PBEsol gives rhombohedral ZnO (R3m, no. 160) (-1% biaxial strain in the (10-10) plane) a mean atomic volume of 11.7 Å³ per atom. Experiment gives unstrained ZnO (P63mc) a volume of 11.90 Å³/atom (298 K, diffraction).

PET-OMat-S (machine-learned potential) predicts that tetragonal Mg$_{2}$Pb$_{2}$SSe$_{3}$ (P4mm, no. 99) (+3% biaxial strain in the (110) plane) has a mean atomic volume of 26.6 Å³ per atom.

PBEsol predicts that Cs2KAgF6 (Fm-3m) has a mean atomic volume of 19.3 Å³ per atom. In experiments on Cs2KAgF6 (Fm-3m), the volume is 19.31 Å³/atom (diffraction).

r2SCAN gives tetragonal Cd$_{4}$BeTe$_{5}$ (I-4, no. 82) a mean atomic volume of 32.2 Å³ per atom.

SevenNet-0 (machine-learned potential) gives hexagonal Ni$_{3}$TiGe$_{2}$ (P6$_{3}$/mmc, no. 194) a mean atomic volume of 12.9 Å³ per atom.

PET-OMat-S (machine-learned potential) gives tetragonal Ag$_{2}$Pd$_{3}$ (P4/mmm, no. 123) a mean atomic volume of 16.2 Å³ per atom.

PBEsol gives orthorhombic Pt$_{6}$Pd$_{2}$Si (Immm, no. 71) (-1% uniaxial strain along [010]) a mean atomic volume of 14.5 Å³ per atom.

PET-OMat-S (machine-learned potential) predicts that orthorhombic Al$_{2}$NiAg (Pmma, no. 51) has a mean atomic volume of 14.7 Å³ per atom.

r2SCAN predicts that monoclinic SnAuSb (C2, no. 5) has a mean atomic volume of 28.8 Å³ per atom.

PET-OMat-S (machine-learned potential) gives tetragonal Ni$_{5}$Pd$_{3}$ (P4/mmm, no. 123) a mean atomic volume of 12.6 Å³ per atom.

HSE06 predicts that Zr2CrWTa4C8 (P-1) (-3% biaxial strain in the (001) plane) has a mean atomic volume of 10.7 Å³ per atom.

PBEsol predicts that tetragonal CdAg$_{4}$La$_{5}$ (P4/mmm, no. 123) has a mean atomic volume of 26.9 Å³ per atom.

PBEsol predicts that cubic Co$_{2}$Ta (Fd-3m, no. 227) (-3% uniaxial strain along [111]) has a mean atomic volume of 12.0 Å³ per atom. In experiments on unstrained Co2Ta (Fd-3m), the volume is 12.59 Å³/atom (diffraction).

PET-OMAD-S (machine-learned potential) gives orthorhombic SnIr (Cmcm, no. 63) a mean atomic volume of 19.2 Å³ per atom. As measured, SnIr (P63/mmc) has a volume of 19.05 Å³/atom (diffraction).

rev-vdW-DF2 gives trigonal Mo$_{3}$ZrSe$_{2}$Te$_{6}$ (P3m1, no. 156) a mean atomic volume of 25.1 Å³ per atom.

PBEsol predicts that TiPdNiAl (P-6m2) (-2% biaxial strain in the (10-10) plane) has a mean atomic volume of 13.9 Å³ per atom.